DFT results

Compound, Symmetry, System, experiment, Functional, Remark, Calculated VBM–CBM gap [eV]
tetragonal ordered Mg0.5Zn0.5Lu, P4/mmm, -, -, PBEsol, -, 0.00
tetragonal Ta2AsPO10, P-4m2, -, -, WC, -, 3.55
monoclinic InAl3NP3, Cm, -, -, HSE06, -, 1.41
triclinic SnCu2BeSeS3, P1, at 5 GPa, -, HSE06, -, 1.83
orthorhombic ordered Sn0.5Si0.5O2, Cmmm, -, -, TASK, -, 4.01
tetragonal ordered AlP0.2As0.8, I-4m2, -, -, HSE06, -, 2.12
tetragonal InZrY2O, P4/mmm, -, -, HSE06, -, 0.00
orthorhombic Ni3Na2Se4, Fmmm, -, -, PBE0, -, 1.77
orthorhombic InSbS3, Cmc2_1, -, -, DD-r2SCANH+SOC, -, 1.25
tetragonal GaCoSc2, P4/mmm, -, -, HSE06, -, 0.00
orthorhombic ordered Cd0.5Hg0.5S, Pmn2_1, -, -, HSE06, -, 1.21
monoclinic Mg4O3F2, C2/m, -, -, DD-RSH-CAM, -, 9.05
tetragonal SnO2, I-4, -, SnO2 (P42/mnm): band gap 3.5 eV (approximate), HSE06, -, 4.10
Cd3Zn3S4Se2, P3m1, -, -, LDA, -, 1.09
tetragonal BaSiN2, I-42d, "+2.4% biaxial strain in the (110) plane, other dimensions held", "unstrained BaSiN2 (Cmce): optical gap 4.1 eV (roughly, at an unstated temperature)", GW (G₀W₀@r2SCAN), -, 3.17
monoclinic AlInTe3, C2/m, -, -, RS-DDH, -, 0.77
rhombohedral CrSbF6, R-3, +1.5% shear strain between [1-100] and [0001], -, DD-r2SCANH, "doubtful: the k-points may have missed a band edge, or a crossing of bands", 5.92
trigonal MoTiNbS6, P3m1, -, -, HSE06+D3(BJ), -, 0.00
SrCaGe2Se4, P2/m, +1.2% biaxial strain in the (001) plane, -, DD-r2SCANH, -, 2.06
hexagonal NaRb2P, P6_3/mmc, -, -, DD-RSH-CAM, -, 1.16
trigonal VMoS2Se2, P3m1, -, -, LDA, -, 0.00
monoclinic ordered Zr1.5Ti1.5C2, C2, -, -, r2SCAN, -, 0.00
orthorhombic NiCoRuW, Pmmm, +3% biaxial strain in the (001) plane, -, PBEsol, -, 0.00
tetragonal Ga2Cu2Y, I4/mmm, -, -, N12, -, 0.00
InGa3N4, P-4m2, +0.75% uniaxial strain along [100], "InGa3N4 (alloy, P63mc): band gap 2.55 eV (film, 105 nm, 295 K, optical transmission)", PBEsol, -, 0.83
orthorhombic Pd2B, Pnnm, "-3.6% biaxial strain in the (100) plane, other dimensions held", -, LDA, -, 0.00
tetragonal Al2CS, I-42d, -, -, LDA, -, 1.52
RbRhTe2, R-3m, -, -, HSE06, -, 1.05
Ruddlesden-Popper SnBa2O4, -, -0.5% uniaxial strain along [001], -, GW (G₀W₀@HSE06), -, 5.12
tetragonal Ca2LiAsO, P4/mmm, -, -, HSE06, -, 1.13
trigonal MoTiS3Te, P3m1, -, -, HISS, -, 0.00
orthorhombic Au2SrBa4S4O4, Immm, -, -, HSE06, -, 1.93